Simulation summary

Crystal & Space group & Case & Functional & Remark & Mean atomic volume [Å^3/atom] & measured \\
\hline
chalcopyrite zinc tin nitride & - & -1% uniaxial strain parallel to [001] & PET-MAD-S 1.6 (machine-learned potential) & - & 13 & - \\
La2BiAs & R-3m & - & PET-OMAD-S (machine-learned potential) & - & 32 & - \\
ZrPt$_{2}$SSe$_{5}$ & Cm & - & rVV10 & - & 23 & - \\
TaAu$_{4}$ & C2/m & - & GGA-PBEsol & - & 17 & - \\
MgCd$_{4}$S$_{5}$ & R3m & - & HSE06 hybrid DFT & - & 25 & - \\
Ga$_{2}$TeS$_{4}$ & C2/m & - & SevenNet-0+D3(BJ) (machine-learned potential) & - & 23 & - \\
CdI2-type zirconium(IV) selenide & - & - & rVV10 & - & 26 & - \\
TiNbNi$_{2}$Zn$_{2}$ & P$\bar{3}$m1 & - & r2SCAN meta-GGA & - & 13 & - \\
Ga$_{2}$AlSb$_{3}$ & Cm & - & r²SCANh+SOC & - & 29 & - \\
BAl$_{3}$N$_{3}$P & Amm2 & - & GGA-PBEsol & - & 11 & - \\
GeSbSe3 & R-3 & -0.5% uniaxial strain along [1-100] & rVV10 & - & 28 & - \\
La$_{5}$LuIn$_{2}$N$_{2}$ & I4/mmm & - & SCAN+rVV10 & - & 25 & - \\
Ge$_{3}$SnO$_{8}$ & P2/m & - & rigid-ion Morse (force field) & - & 10 & - \\
MgHgZn$_{2}$Se$_{4}$ & P$\bar{4}$m2 & under biaxial strain of -3% in the (001) plane & r2SCAN meta-GGA & - & 25 & - \\
GdGa$_{3}$O$_{6}$ & R3 & +2.4% uniaxial strain parallel to [0001] & GGA-PBEsol & - & 11 & - \\
HgCu & R$\bar{3}$m & - & HSE06 hybrid DFT & - & 16 & - \\
SnTe$_{3}$ & P4/mmm & - & DFT-LDA & - & 30 & - \\
Cu$_{2}$Au$_{2}$Ag & C2/c & under biaxial strain of -0.75% in the (001) plane & r2SCAN meta-GGA & - & 15 & - \\
AgNiP & F$\bar{4}$3m & - & LAK & - & 16 & - \\
CsRbTe & P4/nmm & -1.5% biaxial strain in the (001) plane & GGA-PBEsol & - & 52 & - \\
germanium disulphide & P4$_{1}$2$_{1}$2 & - & r²SCAN+rVV10 & - & 23 & GeS2 (I-42d): volume 22.88 Å³/atom (diffraction) \\
BiAcRb$_2$S$_4$ & P2/m, no. 10 & pressurized to 6 GPa & r²SCAN+SOC & - & 28 & - \\
LaHfRh$_{2}$ & P4/mmm & - & HSE06 hybrid DFT & - & 20 & - \\
RbKAu$_{2}$SeS & Amm2 & - & r²SCAN+SOC & - & 30 & - \\
BaYF5 & P4/mmm & -1.5% biaxial strain in the (001) plane & BLYP & - & 15 & - \\
Nb3Au2 & I4/mmm & +1.5% uniaxial strain along [100] & r2SCAN meta-GGA & - & 18 & unstrained Nb3Au2 (I4/mmm): volume 17.34 Å³/atom (diffraction) \\
τ-manganese aluminum & - & - & GGA-PBEsol & - & 13 & - \\
MgMnPt$_{2}$ & Pmmm & +0.75% uniaxial strain parallel to [110] & GGA-PBEsol & - & 15 & - \\
InGa$_{2}$AlO$_{6}$ & R$\bar{3}$ & under biaxial strain of +0.75% in the (0001) plane & MACE-MPA-0 (machine-learned potential) & - & 11 & - \\
ScSi2 & Cmcm & - & GGA-PBEsol & - & 16 & ScSi2 (P6/mmm): volume 14.97 Å³/atom (diffraction) \\
vanadium(II) selenide & P6$_{3}$/mmc & +2% uniaxial strain parallel to [0001] & HSE06 hybrid DFT & not the ground state & 20 & unstrained VSe (P63/mmc): volume 16.59 Å³/atom (diffraction) \\
NbMo$_{4}$Pt$_{2}$Al & P$\bar{4}$m2 & - & r2SCAN meta-GGA & - & 16 & - \\